First-principles data

PBE+D3(BJ) predicts that ordered Ga₀.₅Al₀.₅P (P3m1) (at 0.5 GPa) (remark: without LO-TO splitting) has a highest Γ-point phonon frequency of 449 1/cm.

PBE gives ZrSi₅C₆ (P3m1) (remark: without LO-TO splitting) a highest Γ-point phonon frequency of 882 1/cm.

PET-OMat-S (machine-learned potential) gives VPt₇Si₅Ge₃ (Pm) (remark: without LO-TO splitting) a highest Γ-point phonon frequency of 386 1/cm.

Measurements on ZnO (P63mc) find a highest zone-centre phonon of 552 cm⁻¹ (the silent B1 mode, at 10 K, by inelastic neutron scattering, on a single crystal). Tersoff (force field) predicts that wurtzite ZnO (P63mc) (+1% uniaxial strain along [11-20], other dimensions held) (remark: without LO-TO splitting) has a highest Γ-point phonon frequency of 665 1/cm.

PBE predicts that fluorite-type PtGa2 (Fm-3m) (remark: without LO-TO splitting) has a highest Γ-point phonon frequency of 161 1/cm.

PBE predicts that Li₄H₃O₃I (P2₁/m) (remark: without LO-TO splitting) has a highest Γ-point phonon frequency of 3653 1/cm.

MACE-MPA-0 (machine-learned potential) gives Na₂Hg₂CSe (P6̄m2) (remark: without LO-TO splitting) a highest Γ-point phonon frequency of 170 1/cm.

rev-vdW-DF2 predicts that CdBi₄Te₇ (P3̄m1) (remark: without LO-TO splitting) has a highest Γ-point phonon frequency of 139 1/cm.

When LiCl (Fm-3m) is measured, the highest zone-centre phonon is 201 cm⁻¹ (film, far-infrared transmission). PET-MAD-S 1.6 (machine-learned potential) gives LiCl (P63mc) (+3% shear strain between [0001] and [11-20]) (remark: without LO-TO splitting) a highest Γ-point phonon frequency of 372 1/cm.

revPBE+D3(BJ) predicts that As₂STe₂ (R3m) (remark: without LO-TO splitting) has a highest Γ-point phonon frequency of 238 1/cm.

LDA predicts that In₄GaP₄As (Imm2) (remark: without LO-TO splitting) has a highest Γ-point phonon frequency of 345 1/cm.

SevenNet-l3i5+D3(BJ) (machine-learned potential) predicts that Mg4Al6O12S (I-43m) (remark: without LO-TO splitting) has a highest Γ-point phonon frequency of 818 1/cm.

PET-OMat-S (machine-learned potential) gives TiNbGe2Si2 (C2) (remark: without LO-TO splitting) a highest Γ-point phonon frequency of 356 1/cm.

Measurements on unstrained Ge (diamond, Fd-3m) find a highest zone-centre phonon of 300.7 cm⁻¹ (single crystal, 298 K, Raman scattering). GFN1-xTB (tight binding) predicts that 4H-germanium (-1.5% biaxial strain in the (0001) plane) (remark: without LO-TO splitting) has a highest Γ-point phonon frequency of 242 1/cm.

PET-OMat-S (machine-learned potential) gives cubic molybdenum monocarbide (remark: without LO-TO splitting) a highest Γ-point phonon frequency of 359 1/cm.

When Si0.5Ge0.5 (diamond-type random alloy, Fd-3m) is measured, the highest zone-centre phonon is 490 cm⁻¹ (film, 300 K, Raman scattering). r2SCAN gives ordered Si₀.₅Ge₀.₅ (Ama2) (+1.6% uniaxial strain along [100], other dimensions held) (remark: without LO-TO splitting) a highest Γ-point phonon frequency of 468 1/cm.

PBEsol gives LuBiAl₂O₆ (Fm3̄m) (remark: without LO-TO splitting) a highest Γ-point phonon frequency of 848 1/cm.

As measured, ZnS (F-43m) has a highest zone-centre phonon of 276.9 cm⁻¹ (inelastic neutron scattering at room temperature). PBE gives 4H-ZnS (P63mc) (remark: without LO-TO splitting) a highest Γ-point phonon frequency of 324 1/cm.

Experimentally, AlAs (zinc blende, F-43m) has a highest zone-centre phonon of 363 cm⁻¹ (Raman). LAK gives wurtzite aluminium arsenide (remark: without LO-TO splitting) a highest Γ-point phonon frequency of 369 1/cm.

PET-OMat-S (machine-learned potential) gives Nb₂MoSi₆ (Immm) (remark: without LO-TO splitting) a highest Γ-point phonon frequency of 372 1/cm.

revPBE+D3(BJ) predicts that Na3As-type trilithium phosphide (+2% biaxial strain in the (0001) plane) (remark: without LO-TO splitting) has a highest Γ-point phonon frequency of 565 1/cm.

revPBE gives B2 ZrRu (remark: without LO-TO splitting) a highest Γ-point phonon frequency of 184 1/cm.

SevenNet-0 (machine-learned potential) gives CoIrRu2CuAl5 (Pm) (remark: without LO-TO splitting) a highest Γ-point phonon frequency of 364 1/cm.

PBEsol predicts that Cs2LiGaH4F2 (C2/m) (-1% uniaxial strain along [001]) (remark: without LO-TO splitting) has a highest Γ-point phonon frequency of 1496 1/cm.